First-principles data

Cu2Al2Rh [P4/m] | PET-MAD-S 1.6 (machine-learned potential) (remark: doubtful: it relaxed to a cell whose proportions differ from the given one's by over 8%) | volume per atom 12.8 Å³/atom
CuMg4O5 (110) surface [I4/mmm], 8.4 Å thin film | PBEsol+DMFT | maximum dynamically screened moment of a d shell in the paramagnetic state 0.907 μB | maximum equal-time d-shell moment 0.960 μB
Ga7Zn2Ca2Sr [R-3m] | HSE06 | volume per atom 20.4 Å³/atom
CdPSe2S [C2/m], 2D sheet, thickness of 2 layers | r2SCAN+D3(BJ)-ATM | cleavage energy 0.23 J m⁻²
Ru2FeCrTa2 [C2/m] | PBEsol (remark: doubtful: the cell and its end members may not have kept one structure) | ΔE_mix vs. R-3m Ta2CrFe3 and R-3m Ta2CrRu3 -5.273 meV atom⁻¹
chalcopyrite AgGaSe2 [I-42d], Fe substituting for Ga, 25% Fe | rMGGAC | M_tot per cell 5 μB | largest atomic spin magnetic moment 3.816 μB
CdCo2F6 [P-31m], (10-10) surface, 4.5 Å film | HSE06 | net spin moment 0.67 Bohr magnetons per atom
HfBaAs2 (11-20) surface [R-3m], 6.0 Å thin film | r²SCAN | average distance from each atom to its closest neighbor 2.788 Å | geometric slab thickness excluding atomic radii 4.820 Å | shortest interatomic distance d_min 2.593 Å
Ca2NH [Fd-3m] | HSE12s | calculated E_g (direct) 2.445 eV
Ni5Ti5Ge6 [Pm], Ti(Ni)× (site 4 of 4), vs. pure elements, 32 atoms/cell | BEEF-vdW (remark: doubtful: it includes the strain energy of another functional's geometry) | formation enthalpy -0.33 eV
Y4C5 [Pbam], La substituting for Y (5-fold site), 1 in 16 | r2SCAN+SOC (remark: doubtful: the cells may differ in a second way, such as a distortion that only some of them made, so their differences needn't come from the stated change) | electronic DOS in a window of about ±0.4 eV centered on the Fermi energy 0.316 states/eV per atom
ordered Hf0.5Zr0.5Se0.5S0.5Te [C2/m] | rev-vdW-DF2 | E_form -1.16 eV atom⁻¹
IrTaTi2 (110) surface [P4/mmm], 8.7 Å thin film | v2-sregTM | E_vac − E_F 4.35 eV
InGeI3 [Cmcm], Mn(In), 1/6 substitution | r²SCAN | unit cell dimension a 4.343 Å | length of lattice vector b 14.89 Å | cell length c 11.58 Å | ΔV/V (per-atom volumes) 1.062 %
double perovskite MoCaSr2O6 | r2SCAN0 | calculated largest energy gap near the Fermi level 4.909 eV | calculated energy gap between occupied and unoccupied states 4.909 eV; vs observed: band gap = 2.7 eV (powder, diffuse reflectance)
Ti4BaS8 [R-3m] | PBEsol | electronic DOS in a window of about ±0.4 eV centered on the Fermi energy 0.484 states/eV per atom | Voigt–Reuss–Hill shear modulus 28.52 GPa | VRH Young's modulus 70.97 GPa | elastic stiffness c11 120.7 GPa | elastic stiffness c12 25.77 GPa | elastic stiffness c13 19.21 GPa
Fe2VNb [P4/mmm], Va(V)×, 32-atom simulation cell | PBEsol+DMFT | maximum dynamically screened moment of a d shell in the paramagnetic state 0.832 μB | maximum equal-time d-shell moment 1.966 μB
Be2BaN2 (101) surface [I4/mcm], 9.3 Å thin film | r2SCAN+rVV10 | EA 1.47 eV
VTi3 (110) surface [Cmcm], 10.8 Å thin film | PET-MAD-S 1.6 (machine-learned potential) | γ_surf 2.26 J m⁻²
FeSi [Pm-3m], Sn(Fe), 12.5% Sn substitution | PBEsol | electronic DOS in a window of about ±0.4 eV centered on the Fermi energy 0.613 states/eV per atom | near-E_F spin polarization 31.80 % | M_tot per cell 2.314 μB | largest atomic spin magnetic moment 0.721 μB
Al2AgCo (110) surface [Fm-3m], 8.5 Å thin film | TASK | E_vac − E_F 4.47 eV
TiS3, Ti(S)× (3-fold site) in a sheet, 32-atom simulation cell | HSE06 | z_max − z_min of the atomic positions 5.936 Å | maximum host-atom displacement 1.057 Å
Sr3Sc2O5Te [P4/mmm] | r2SCAN+SOC | calculated largest energy gap near the Fermi level 2.663 eV | calculated energy gap between occupied and unoccupied states 2.663 eV
In5Zn2Zr2Hf2 [Pm] | PET-OMat-S (machine-learned potential) | B_0 88 GPa